Compound	Space group	System	expt.	Functional	Remark	Result
InGa4AlP6	R3	Pb substituting for Ga (site 1 of 2), 1 in 8	-	r²SCAN	-	cell parameter a 6.823 Å; lattice parameter c 19.60 Å; avg. dopant–NN distance (4 neighbors) 2.673 Å; relative variation of the volume per atom 3.747 %
(001) tetragonal germanium surface	P43212	8.9 Å thick hydrogen-passivated film	-	r²SCAN	-	electron affinity 3.72 eV
H2CdO2	-	ultrathin sheet	-	PBE0@PBE	-	valence band maximum below the vacuum level 6.15 eV
(11-20) rhombohedral zinc silicon nitride surface	R3m	film thickness 4.6 Å	-	GGA-PBE	-	electron affinity 4.53 eV
(110) tetragonal V2CB surface	P4/mmm	film thickness 6.3 Å	-	GGA-PBE	-	mean nearest-neighbor separation 2.056 Å; vertical distance between the film's topmost and bottommost nuclei 4.475 Å; minimum distance between any two atoms 1.961 Å
rhombohedral Bi2Te2S	R3m	-	Bi2Te2S (R-3m): band gap = 0.22 eV (polycrystal, from the Seebeck coefficient against temperature)	HSE06@PBE	-	theoretical band gap E_g 0.97 eV
TaWGeSi3	Amm2	-	-	PET-OMat-S (machine-learned potential)	-	average volume per atom 14.6 Å³/atom
SnSi7Ge8	P1	neutral Si vacancy (site 6 of 7), 32-atom cell, from the pure elements	-	PET-OMat-S (machine-learned potential)	-	formation energy 2.23 eV
(010) monoclinic FeNiB2 surface	P21/m	film thickness 7.5 Å	-	LDA	doubtful: the gap is so narrow that the bands may be crossed or inverted	theoretical band gap E_g 0.07 eV
rhombohedral zinc germanium dinitride	R3m	-	-	PBE+D3	-	theoretical electronic gap between occupied and empty levels 0.000 eV
trigonal In2AlP2As	P3m1	-	-	GGA-PBE	-	average volume per atom 25.4 Å³/atom
RuNiAl3	I4mm	neutral Ru-on-Ni antisite, 25-atom cell	-	GGA-PBE	-	mean radial shift ⟨Δr⟩ of the defect's first neighbours (negative if inward) 0.002 Å; largest host-atom relaxation distance 0.058 Å
trigonal Si3C2Ge	P3m1	neutral vacancy on the germanium sublattice (V_{Ge}), 24-atom cell, chemical potentials of the pure elements	-	PET-OMat-S (machine-learned potential)	-	formation energy -0.39 eV
L10 NiFe	P4/mmm	-	NiFe (alloy, Fm-3m): saturation moment per atom = 1.64 μB (magnetic induction)	GGA-PBEsol	-	magnetic moment 1.58 μB/atom
orthorhombic niobium hemicarbide	Pnma	phosphorus substitutional on carbon (P_{C}), 1 out of 8	-	r²SCAN	-	energy of substitution 1.00 eV
(100) tetragonal BaSrF4 surface	P4/nmm	film thickness 8.4 Å	-	r²SCAN	-	theoretical minimum direct band gap 6.313 eV
TiClF	P63/mmc	(11-20) surface, 4.0 Å film	-	r²SCAN	-	theoretical band gap E_g 0.00 eV
monoclinic Ni2P2S3Te3	Cm	-	-	LDA	-	average volume per atom 20.8 Å³/atom
monoclinic Sc5AlN6	P2/m	-	-	SCAN	-	theoretical max. energy gap near E_F 0.537 eV; theoretical electronic gap between occupied and empty levels 0.537 eV
monoclinic Mo4Re	C2/m	-	-	MACE-MPA-0 (machine-learned potential)	without LO-TO splitting	ω_max(Γ) 219 cm⁻¹
LaPb3	P4/mmm	under +1% of biaxial strain in the (001) plane	-	GGA-PBEsol	-	D(E) averaged from about 0.4 eV below to about 0.4 eV above E_F 0.625 states/eV per atom
orthorhombic Pt6Li6Zn2SnGe	Fmm2	-	-	GGA-PBEsol	-	average volume per atom 14.5 Å³/atom
(110) B2 nickel monoaluminide surface	Pm-3m	film thickness 8.2 Å	-	GGA-PBEsol	-	D(E) averaged from about 0.2 eV below to about 0.2 eV above E_F 0.511 states/eV per atom
rhombohedral InGa2AlO6	R3	neutral indium antisite on the aluminum site (In_{Al}), 40-atom cell, chemical potentials of the pure elements	-	PET-OMAD-S+D3(BJ) (machine-learned potential)	-	formation energy 4.15 eV